Calculated properties

compound, symmetry, system, theory, remark, result, expt.
2H-SiGe, -, biaxially strained by +1.5% in the (0001) plane, Tersoff (force field), -, volume 21.8 Å³/atom, -
SnSiGe2, R3m, +0.8% biaxial strain in the (0001) plane, PBE, -, "density of states within about 0.2 eV of the Fermi level 0.057 states/eV per atom; energy relative to the unstrained cell 1.178 meV/atom; mean in-plane stress, positive in tension 1.015 GPa", -
Ag2TeO3, Pma2, -, PBE+D4, -, mean electron mass 0.73 m_e, -
Al₂CuAg, "P6̄m2, #187", -, PET-OMat-S (machine-learned potential), without LO-TO splitting, top optical phonon 280 cm-1, -
In3AlN4, P3m1, on the lattice of Ga3AlN4, PBE, -, calculated band gap 0.74 eV, -
rock-salt ScN, Fm-3m, -, PET-MAD-S 1.6 (machine-learned potential), -, volume 11.2 Å³/atom, volume 11.46 Å³/atom (diffraction)
LiCaAlF6, P-31c, -, LDA, doubtful, hole mass (harmonic mean over directions) 8.032 m_e, -
Ge₂InGaTe₅, "P3m1, #156", "(0001) biaxial strain, ε∥ = +2%, ε⊥ = 0", rev-vdW-DF2, -, mean distance to the nearest neighbour 2.915 Å; shortest distance from Ge to its first shell of neighbours 2.934 Å; longest distance from Ge to its first shell of neighbours 3.051 Å, -
Cu₂Ir, "I4/mmm, #139", biaxially strained by -1% in the (110) plane, CHGNet 0.3.0 (machine-learned potential), -, volume 13.0 Å³/atom, -
AlGaO₃, "R3̄, #148", biaxially strained by -1.6% in the (0001) plane, PET-MAD-S 1.6+D3(BJ) (machine-learned potential), -, lowest optical phonon at the zone centre (negative if imaginary) 191.3 cm⁻¹, -
CrPb2O5, C2/m, +1.6% uniaxial strain along [100], r2SCAN, -, lowest optical phonon at the zone centre (negative if imaginary) 38.14 cm⁻¹; mean electronic relative permittivity 4.864; long-wavelength refractive index (mean over directions) 2.205, "unstrained CrPb2O5 (phoenicochroite, C2/m): refractive index 2.34 (single crystal, at 589 nm, least principal value)"
CuNaO, "I4/mmm, #139", -, PBE, -, volume 15.7 Å³/atom, volume 15.27 Å³/atom (diffraction)
SrK₂H₂Cl₂, "P4/mmm, #123", at a pressure of 4 GPa, PET-OMAD-S+D3(BJ) (machine-learned potential), without LO-TO splitting, top optical phonon 1631 cm-1, -
NbZrSrBaO₆, "F4̄3m, #216", -, PBE, -, volume 14.5 Å³/atom, -
anatase HfO₂, -, biaxially strained by -2% in the (001) plane, PBE, -, static permittivity 12.1, HfO2 (phase not stated): static permittivity 25 (gate dielectric)
Zr₂MgN₃Cl, "P4/mmm, #123", -, PET-OMAD-S (machine-learned potential), -, shear modulus (Hill average) 93.13 GPa; Young's modulus (Hill average) 234.2 GPa; elastic constant C11 380.9 GPa; elastic constant C12 80.61 GPa; elastic constant C13 33.42 GPa; elastic constant C33 393.2 GPa, -